Calculated properties

When rutile GeO2 [P42/mnm] is calculated with DFT (r2SCAN), the average volume per atom is 9 A^3/atom. Experiment gives it a volume of 9.22 Å³/atom (diffraction).
We ran DFT (r2SCAN) on HfSiC2 [Cm] and found that its average volume per atom is 13 A^3/atom.
We ran DFT-PBEsol on InCu2Bi [Pm, monoclinic] (at p = 8 GPa) and found that its average volume per atom is 17 A^3/atom.
We ran MS0 on PdSn2 [Fm-3m, cubic] (-3% uniaxial deformation along [001]) and found that its average volume per atom is 22 A^3/atom. Measurements on unstrained PdSn2 (I41/acd) find a volume of 21.37 Å³/atom (diffraction).